[HISS+SOC] Li₂Ga₂Se₃S (C2): electron effective mass = 0.28 electron masses
[DD-RSH-CAM] post-perovskite magnesium metagermanate (Cmcm), under biaxial strain of +2% in the (010) plane: calculated band gap = 6.0 eV; vs experiment: unstrained MgGeO3 (Pbca): optical gap = 5.68 eV (polycrystal, 295 K, diffuse reflectance)
[PBEsol+SOC] TiRhZn (P-3m1): density of states within about 0.2 eV of the Fermi level = 0.571 states/eV per atom
[PBEsol] intermetallic Sc₂WMo (P4mm): formation energy = 0.0 eV per atom